First-principles data

DFT-PBEsol gives Hg₂Mg₄SeTe₅ in P3m1, trigonal (remark: doubtful: the gap is so narrow that the bands may be inverted) an orientationally averaged effective hole mass (harmonic average) of 0.086 m_0.
DFT (LDA) gives the cobalt palladium silicide CoPdSi₂ in P4mm, tetragonal (remark: without LO-TO splitting) a top zone-centre optical mode of 394 cm-1.
HSE12s gives PuFe₂ intermetallic in P6₃/mmc, hexagonal a calculated electronic band gap of 0.00 eV.
SevenNet-l3i5 (machine-learned potential) gives CdAlAsTe in R3m (remark: without LO-TO splitting) a top zone-centre optical mode of 281 cm-1.
r²SCAN+rVV10 predicts that the hafnium tungsten silicide Hf₆WSi in Pm-3, cubic has a density of states within about 0.2 eV of the Fermi energy of 1.443 states/eV per atom.
SCAN gives MoPt₇ intermetallic in I4/mmm, tetragonal a calculated electronic band gap of 0.00 eV.
MEAM (force field) gives MnFe₂ intermetallic in Fmmm, orthorhombic (-0.8% biaxial strain in the (001) plane) an average volume per atom of 11.8 A^3/atom.
MACE-MPA-0 (machine-learned potential) gives Hg₃Zn₂CdS₃Se₃ in Cm, monoclinic a formation energy from the elements of -0.42 eV per atom.
DFT-PBEsol gives Al₈C₂S₇O in Cm, monoclinic (-1.5% biaxial strain in the (010) plane) a calculated electronic band gap of 1.89 eV.
DFT-PBEsol gives Cr₂NiZn intermetallic in P4/mmm, tetragonal a magnetization M of 0.00 μB per atom.
DFT-r2SCAN predicts that SmMgPO in R-3m, rhombohedral has a density of states within about 0.2 eV of the Fermi energy of 0.521 states/eV per atom, a spin polarization around the Fermi energy of 95.92 % and a highest spin moment of any atom of 4.921 μB.
MACE-MPA-0 (machine-learned potential) predicts that Sr4Bi2S in I4/mmm has a C44 of 3.53 GPa, a νH of 0.321, a longitudinal sound velocity vl (polycrystalline) of 2.843 km/s, a polycrystalline shear wave velocity of 1.459 km/s and an elastic Debye temperature θD of 144.0 K.
HSE03 gives BaAg₂ intermetallic in P6/mmm, hexagonal a calculated electronic band gap of 0.00 eV.
PBEsol+DMFT gives Ti₂SiPTe₂ in P-4m2, tetragonal a max. long-lived d moment (PM state) of 0.094 μB, a largest instantaneous d-electron local moment of 1.611 μB and a quasi-particle mass in units of the bare band mass of 1.126.
DFT-r2SCAN predicts that Cs2MoI6 in P-3m1 (on the lattice of Cs2UI6) has a magnetization M of 0.22 μB per atom.
Measurements on WIr (Pmma) find a volume of 14.78 Å³/atom (diffraction). DFT-r2SCAN gives WIr intermetallic in Cmmm, orthorhombic an average volume per atom of 15.1 A^3/atom.
MACE-MPA-0 (machine-learned potential) gives the gold gallium selenide Au₂GaSe₃ in Cc, monoclinic a compression modulus of 36 GPa.
DFT-HSE06 gives Ru2MoAl7Co in Cm a calculated electronic band gap of 0.00 eV.
r²SCAN+D3(BJ)-ATM+SOC predicts that ZrSn₃SSe₇ in P3m1, trigonal has a formation energy from the elements of -0.73 eV per atom.
Measurements on Mn3Si (Fm-3m) find a volume of 11.71 Å³/atom (diffraction). HISS predicts that trimanganese silicide in Pm-3n, cubic (remark: doubtful) has an average volume per atom of 16.0 A^3/atom.
DFT-HSE06 gives Ti3Ru2Al in P4/mmm a compression modulus of 194 GPa.
rev-vdW-DF2 predicts that ordered Hf₀.₂Ti₀.₈N in Immm, orthorhombic (+0.5% uniaxial strain along [010]) has a calculated electronic band gap of 0.00 eV.
optB88-vdW gives Au₂CoSn intermetallic in Fm-3m, cubic (remark: not the ground state; doubtful: it includes the strain energy of another functional's geometry) a relative energy vs. the P4/mmm polymorph of 31.95 meV/atom.
AM05 gives Ag₂CdGeSe₂Te₂ in Fmm2, orthorhombic (remark: doubtful: it includes the strain energy of another functional's geometry) a formation energy from the elements of -0.19 eV per atom.
MACE-MPA-0 (machine-learned potential) gives Ni₅Co₂Ag₄ intermetallic in Cm, monoclinic (remark: without LO-TO splitting) a top zone-centre optical mode of 234 cm-1.
MACE-MPA-0 (machine-learned potential) gives In₅N₄Sb in R3m, rhombohedral a lowest zone-center optical phonon frequency (negative if imaginary) of 25.22 cm-1.
AM05 gives the technetium platinum oxide TcPt₃O₆ in Cmmm, orthorhombic (+3% biaxial strain in the (010) plane) (remark: doubtful: the result may owe much to the strain of another method's geometry) a density of states within about 0.2 eV of the Fermi energy of 0.438 states/eV per atom.
HSE06@PBE predicts that NaCdCO₃F in P-6m2, hexagonal has a calculated electronic band gap of 4.01 eV.
DFT-PBEsol predicts that Ru₄Co₃ intermetallic in I4/mmm, tetragonal has an average volume per atom of 12.0 A^3/atom.
r²SCAN+rVV10 predicts that C₁₂H₁₂N₂Te₂ in P-1, triclinic (at 4 GPa) has an orientationally averaged effective hole mass (harmonic average) of 0.788 m_0.
DFT-PBEsol predicts that Ti₃NbCu₂ intermetallic in P4/mmm, tetragonal (+1.2% biaxial strain in the (100) plane) (remark: doubtful) has an elastic strain energy of -0.139 meV/atom.
Experiment gives TiO2 (anatase, I41/amd) a smallest direct gap of 3.5 eV. DFT-PBEsol predicts that columbite titanium dioxide has a calculated minimum direct band gap of 2.676 eV.